* HfSiO4 (space group Pmma, orthorhombic): PBEsol ΔHf -3.02 eV/atom [observed: HfSiO4 (I41/amd): formation enthalpy -2050 kJ/mol (powder, 298 K, drop solution calorimetry)]
* HfCo6Ge6 (space group P6/mmm, hexagonal), -2.4% biaxial strain parallel to (0001): PBEsol (remark: doubtful) strain energy Es 18.71 meV/atom
* SrTiO3 (space group P6_3/mmc, hexagonal), +1.2% biaxial strain parallel to (0001): rigid-ion Morse (force field) volume 12.8 Å^3/atom [observed: unstrained SrTiO3 (Pm-3m): volume 11.91 Å³/atom (diffraction)]
* ScSbSeTe2 (space group R3m, rhombohedral): PBE+D3(BJ) (remark: doubtful) electronic density of states near the Fermi level (within about 0.2 eV) 0.019 states/eV per atom
* MnSnNSb (space group P3m1, trigonal): PBEsol cell parameter a 3.505 Å, unit-cell parameter c 7.563 Å, density 6.385 g/cm³, mean nearest-neighbour distance 2.138 Å
* ordered Hf0.5Zr0.5O2 (space group Cmmm, orthorhombic), uniaxially strained by +1% along [100]: PBEsol strain energy Es 1.368 meV/atom, σ (uniaxial, tension positive) 3.804 GPa
* ordered Cd0.5Zn0.5S (space group R3m, rhombohedral), under uniaxial strain of -2.4% in the [0001] direction, other dimensions fixed: PBE hole effective mass (harmonic mean over directions) 0.351 m0
* Sr2H2ClBr (space group P4mm): GW (G0W0 from LDA) calculated minimum direct band gap 5.977 eV
* Cu5Ge2 (space group R-3m), -3.6% biaxial strain in the (0001) plane: PET-MAD-S 1.6 (machine-learned potential) strain energy Es 29.43 meV/atom, direction-averaged in-plane stress σip (positive for tension) -10.19 GPa
* Sr3AlNbO7 (space group I4mm): SevenNet-l3i5 (machine-learned potential) ΔHf -2.86 eV/atom
* FeRh2Ni (space group P-6m2, hexagonal): PBEsol (remark: doubtful) volume 12.0 Å^3/atom
* MgCo3Ni3Sn6 (space group Cmm2, orthorhombic), under biaxial strain of +1.6% in the (001) plane, other dimensions fixed: PBEsol mean nearest-neighbour distance 2.650 Å, minimum first-shell distance around Ni 2.609 Å, longest Ni–neighbour distance in the first coordination sphere 2.772 Å
* ordered Hf0.5Ti0.5Se2 (space group P2_1/m, monoclinic): MACE-MPA-0 (machine-learned potential) (remark: without LO-TO splitting) highest Γ-point phonon frequency 216 1/cm
* SnSe (space group Pnma, orthorhombic), lattice parameters set to SnS values: rev-vdW-DF2 mean nearest-neighbour distance 2.749 Å, average nearest-neighbor distance at the 3-coordinate Se site 2.786 Å
* Sc2BiAlO6 (space group R3, rhombohedral): PBE θD from elastic constants 484.3 K
* HfTiGe2O8 (space group I-4m2), on the lattice of HfSnGe2O8: PBE calculated band gap 2.52 eV
* Cs5RbI6 (space group P-3m1, trigonal): SevenNet-0 (machine-learned potential) ΔHf -1.67 eV/atom
* ordered W0.5Mo0.5Al5 (space group P312, trigonal), +2% biaxial strain parallel to (0001): PBE volume 15.9 Å^3/atom
* 4H-SiC, +3% biaxial strain parallel to (0001): PBE (remark: without LO-TO splitting) highest Γ-point phonon frequency 869 1/cm [observed: unstrained SiC (3-layer polytype, F-43m): highest zone-centre phonon 795 cm⁻¹ (Raman)]
* ScPb2TaO6 (space group Pmm2), +2% biaxial strain in the (001) plane: LDA hole effective mass (harmonic mean over directions) 0.693 m0
* Ge2SbScSe5, isolated sheet, ε_biax = +2% in plane: PBEsol (remark: doubtful) E_vac − E_VBM 5.11 eV
* TaNbO5 (space group Pm), +2% biaxial strain in the (010) plane, other dimensions held: PBEsol calculated band gap 1.93 eV
* GaSb, uniaxially strained by -3% along [111]: PBEsol lowest q = 0 optical phonon frequency ν_opt (minus sign if imaginary) 222.5 1/cm
* Nb2O5 (space group Pmm2, orthorhombic), under biaxial strain of +1% in the (010) plane, other dimensions fixed: PBEsol calculated minimum direct band gap 2.080 eV [observed: unstrained Nb2O5 (orthorhombic, Pbam): band gap 3.5 eV]
* ordered Ta0.2Nb0.8As (space group C2/m, monoclinic): MACE-MPA-0 (machine-learned potential) ΔHf -0.33 eV/atom
* VTe2, isolated sheet: RPBE calculated band gap 0.00 eV
* Zn2Sn2P3As (space group C2), +1% biaxial strain in the (010) plane: PBE electron band mass 0.03 m0
* Mn2FePdNi12 (space group Pmmm, orthorhombic): PBEsol volume 10.9 Å^3/atom
* Ag6InSi (space group P4/mmm, tetragonal), +0.5% biaxial strain parallel to (001): r2SCAN cell parameter a 4.149 Å, unit-cell parameter c 8.162 Å, density 9.336 g/cm³, mean nearest-neighbour distance 2.870 Å, minimum first-shell distance around In 2.934 Å, longest In–neighbour distance in the first coordination sphere 2.973 Å
* InCoO3 (space group Pm-3m, cubic): revPBE net spin moment 0.24 μB per atom
* HfGeSi2O8 (space group P3m1, trigonal): MACE-MPA-0 (machine-learned potential) (remark: without LO-TO splitting) highest Γ-point phonon frequency 1139 1/cm
* La2MoN2O2 (space group P-6m2), at 5 GPa: PBEsol change in cell volume -2.863 %